Calculated properties

| formula | space group | case | theory | remark | result | observed |
|---|---|---|---|---|---|---|
| SnGe3Te4 | #8 | biaxially strained by -1.2% in the (001) plane | PBEsol | - | energy relative to the unstrained cell 0.868 meV/atom; mean in-plane stress, positive in tension -0.280 GPa | - |
| yttrium tantalum copper silicide (YTaCu2Si4) | #99 | - | PBE | - | volume 16 Å³ per atom | - |
| gallium antimonide (GaSb) | - | uniaxial ε_[111] = +3%, ε⊥ = 0 | PBE | - | energy relative to the unstrained cell 7.068 meV/atom; uniaxial stress, positive in tension 2.640 GPa | - |
| gallium aluminum nitride (Ga2AlN3) | #156 | +2.4% axial strain in the [0001] direction | revPBE | - | calculated smallest direct gap 1.762 eV | Ga2AlN3 (alloy, P63mc): band gap = 4.09 eV (film, photoluminescence peak) |
| magnesium nickel titanium oxide (MgNiTi2O6) | #146 | at p = 7.5 GPa | HSE06 | - | net moment 0.2 μB per atom | - |
| titanium rhenium selenide (TiReSe4) | #11 | - | PBE+D3(BJ) | - | energy of formation -0.7 eV per atom | - |
| Ni3SeO6 | R3 | +0.5% biaxial strain in the (10-10) plane | PBEsol | not the ground state | volume 10 Å³ per atom | - |
| CrNbO4 | I-4m2 | +1% biaxial strain in the (001) plane | LDA | - | density of states within about 0.2 eV of the Fermi level 0.115 states/eV per atom; spin polarisation near the Fermi level 66.88 %; largest spin moment on one atom 2.698 μB | - |
| tantalum niobium nitride (Ta3Nb5N8) | #156 | biaxially strained by -3% in the (0001) plane | PET-OMat-S (machine-learned potential) | - | volume 11 Å³ per atom | - |
| indium scandium aluminum nitride (InSc2AlN4) | #115 | biaxially strained by +0.75% in the (001) plane | PBEsol | - | lattice constant a 3.421 Å; lattice constant c 9.261 Å; density 4.408 g/cm³; mean distance to the nearest neighbour 2.041 Å; shortest distance from In to its first shell of neighbours 2.155 Å; longest distance from In to its first shell of neighbours 2.155 Å | - |
| TiW intermetallic | #65 | - | PBEsol | - | longest distance from W to its first shell of neighbours 2.746 Å | - |
| In3P2As | #21 | - | PBEsol+D3 | - | energy of formation -0.2 eV per atom | - |
| Na2Au2TeSe | P4mm | - | PBEsol | - | lowest optical phonon at the zone centre (negative if imaginary) -67.13 cm⁻¹ | - |
| vanadium iron nitride (VFe3N) | #123 | biaxially strained by -1% in the (110) plane | PBEsol | doubtful | calculated band gap 0.0 eV | - |
| GeSi2C2Sn | #8 | biaxially strained by -1.5% in the (100) plane | LDA | - | density of states within about 0.2 eV of the Fermi level 0.104 states/eV per atom; energy relative to the unstrained cell 6.295 meV/atom; mean in-plane stress, positive in tension -4.644 GPa | - |
| In2AlPAs2 | #44 | - | PBEsol+D3(BJ) | - | hole mass (harmonic mean over directions) 0.125 m_e | - |